ferberite (FeWO4) (P2/c) (+2.25% biaxial strain in the (001) plane, other dimensions held) was studied in r2SCAN, where its density of states within about 0.4 eV of the Fermi level equals 0.386 states/eV per atom, its spin polarisation near the Fermi level equals -99.40 %, its largest spin moment on one atom equals 3.702 μB, its energy relative to the unstrained cell equals 10.99 meV/atom and its mean in-plane stress, positive in tension equals 7.280 GPa. Experimentally, unstrained FeWO4 (P2/c) has an ordered moment of 4.75 μB (for Fe, 30 K, neutron powder diffraction).
Within LAK, tetragonal Fe<sub>6</sub>GaTl (P4/mmm, tetragonal) is found to have a net magnetic moment of 1.97 μB/atom.
Within PBEsol, monoclinic TaNbO<sub>5</sub> (Pm, monoclinic) (+2.4% (001) biaxial strain) (remark: doubtful) is found to have a mean electron effective mass of 0.43 m_e.
Within SevenNet-l3i5 (machine-learned potential), hexagonal YNiIn (P-62m, hexagonal) (+3% (10-10) biaxial strain) is found to have a volume of 20.9 Å³/atom.